DFT results

1. YNa$_{3}$Cl$_{6}$ (R$\bar{3}$): PBEsol (remark: doubtful) c-axis length 18.49 Å [expt.: a = 6.973, c = 18.684 Å (diffraction structure refinement)]
2. Zn$_{7}$S$_{4}$Se$_{3}$ (R3), As on the Se site (As$_{\mathrm{Se}}$), 1-in-6 replacement: LDA energy of substitution 2.24 eV
3. Mo$_{4}$NbSSe$_{9}$, neutral Nb antisite on the Mo site (Nb$_{\mathrm{Mo}}$) (next to 6 Se) in a sheet, 30-atom supercell: PBEsol (remark: doubtful) work function Φ 5.50 eV
4. ordered In$_{0.5}$Al$_{0.5}$Se (C2/c), (0 0 1) face, 17.2-Å-thick slab: LDA (remark: doubtful: it includes the strain energy of another functional's geometry) surface energy σ 0.53 J m⁻²
5. AuCa$_{2}$Ge$_{2}$ (C2/m), Ta on the Ca site (Ta$_{\mathrm{Ca}}$) (11-fold site), 1-in-12 replacement: r²SCAN+SOC (remark: doubtful: it includes the strain energy of another functional's geometry) energy of substitution 3.27 eV
6. Mo$_{2}$HfO$_{8}$ (Pmn2$_{1}$): PBEsol reciprocal of the direction-averaged inverse hole effective mass 2.777 m₀
7. RhV$_{15}$ (Pm$\bar{3}$m), neutral C in an interstitial position (C$_{\mathrm{i}}$), 32-atom cell, V-rich growth conditions: HSE06 (remark: doubtful: it includes the strain energy of another functional's geometry) ΔE$_{f}$ -1.48 eV
8. Ir$_{5}$Cr (P$\bar{6}$2m): PBEsol+SOC computed electronic band gap 0.00 eV
9. Co2Pt3NiCu2 (P-1): PBEsol mean atomic volume 12.6 Å³ per atom
10. Ca2SnGeTe4 (P2/m), Pb substituting for Sn, 1 in 4: HSE06 energy of substitution -0.42 eV
11. ordered Li$_{2}$Te$_{0.25}$S$_{0.75}$ (Pm$\bar{3}$m): LDA electron effective mass m* 0.39 m₀
12. Co$_{5}$Ru$_{7}$ (P3m1), Fe on the Ru site (Fe$_{\mathrm{Ru}}$) (site 5 of 7), 14.3% Fe substitution: r²SCAN+rVV10 (remark: not the ground state) N(E) within ~0.4 eV of E$_{F}$ 0.988 states/eV per atom, spin polarization near E$_{F}$ -19.30 %, net μ$_{spin}$ per cell 11.38 μ_B, maximum site-projected spin moment 2.942 μ_B
13. Cu4Ga3AlO8 (P-3m1), N substituting for O (site 1 of 4), 12.5% N: r2SCAN unit-cell parameter a 2.940 Å, c-axis length 22.85 Å, mean distance between the dopant and its 4 nearest neighbours 1.950 Å, relative change in mean atomic volume 0.479 %
14. Mn$_{3}$Nb$_{2}$Ge (P6$_{3}$/mmc): r2SCAN N(E) within ~0.4 eV of E$_{F}$ 0.840 states/eV per atom, spin polarization near E$_{F}$ 4.26 %, G$_{Hill}$ 101.9 GPa, Hill Young's modulus E$_{H}$ 243.3 GPa, second-order elastic constant C$_{11}$ 285.7 GPa, second-order elastic constant C$_{12}$ 29.95 GPa
15. InRh$_{2}$Ta$_{2}$, thin (001)-oriented layer, ca. 8 Å thick, in the ordered crystal's own setting: MS-PBEl N(E) within ~0.2 eV of E$_{F}$ 1.076 states/eV per atom
16. HgCdMgS$_{3}$, thin (010)-oriented layer, t$_{film}$ ≈ 8 Å, surface ∥ parent {100}_tet, Te replacing the outermost S: HISS VBM depth below vacuum 5.48 eV